Cd2Sb2O7 (Fd-3m): theory against experiment

Lattice constant a. Calculations give 10.33 Å with DFT (PBEsol), 10.3 Å with r2SCAN meta-GGA and 10.45 Å with DFT (PBE). Measurements give 10.18 Å (cubic, romeite type) and 10.257 Å (powder, X-ray diffraction).